When Ta4FeP (P4/mcc) is calculated with MACE-MPA-0 (machine-learned potential), the volume per atom is 16 Å³/atom.
When Sr4RhAu (Pmmn) (superlattice, 2/2 stacking) is calculated with WC, the volume per atom is 32 Å³/atom.
When a freestanding sheet of MnSeTe (parallel-stacked bilayer, Se on top of Mn) is calculated with HSE06, the calculated bandgap is 0.0 eV.
When Cr2P (Fm-3m) is calculated with LDA (remark: doubtful), the volume per atom is 12 Å³/atom. In experiments on Cr2P (Imm2), the volume is 12.10 Å³/atom (diffraction).
When HgAsP (I212121) is calculated with HSE06, the mean density of states in a window of roughly ±0.4 eV centred on EF is 0.068 states/eV per atom.
When Na2SrSeS (P3m1) (3 + 3 superlattice) is calculated with PBEsol, the E_f is -1.5 eV/atom.
We ran r²SCAN on PdAg4 (Immm) and found that its E_f is 0.0 eV/atom.
When Co4Al4GaGe (P-3m1) (superlattice, 2/2 stacking) is calculated with r²SCAN, the theoretical density is 6.081 g/cm³, the mean NN distance is 2.406 Å, the unit-cell edge length a is 3.962 Å, the unit-cell parameter c is 19.52 Å, the average distance from Ge to its 6 nearest neighbors is 2.389 Å and the average distance from Ga to its 6 nearest neighbors is 2.391 Å.
When ZrTiSi2O8 (I-4m2) (superlattice, 1/1 stacking) is calculated with r²SCAN, the reciprocal of the direction-averaged inverse hole effective mass is 2.154 m₀.
When Ti2Ir2SiGe (P-6m2) is calculated with PBEsol+DMFT, the largest long-lived d-shell local moment in the paramagnetic state is 0.188 Bohr magnetons, the highest instantaneous on-site magnetic moment of the d electrons is 1.614 Bohr magnetons and the quasiparticle mass renormalisation is 1.163.
When ordered Sr0.5Ca0.5O (R-3m) (superlattice, 1/1 stacking) is calculated with rSCAN, the calculated bandgap is 3.9 eV.
We ran rVV10 on a freestanding sheet of PbSnSe2 (double layer, interlayer rotation 180°, Pb at the Se top site) (remark: doubtful) and found that its work function Φ is 5.6 eV.
We ran r²SCAN on Sr2Rh (Fm-3m) and found that its E_f is -0.1 eV/atom.
When PdRu (P-3m1) (superlattice, 4/4 stacking) is calculated with HSE06, the mean density of states in a window of roughly ±0.4 eV centred on EF is 0.918 states/eV per atom.
When Y2H2ClI3 (P3m1) is calculated with HSE06+D3, the reciprocal of the direction-averaged inverse hole effective mass is 1.088 m₀.
We ran AM05 on Zr2PdPtCu2In2 (P-4m2) (superlattice, 1/1 stacking) and found that its mean density of states in a window of roughly ±0.4 eV centred on EF is 0.436 states/eV per atom.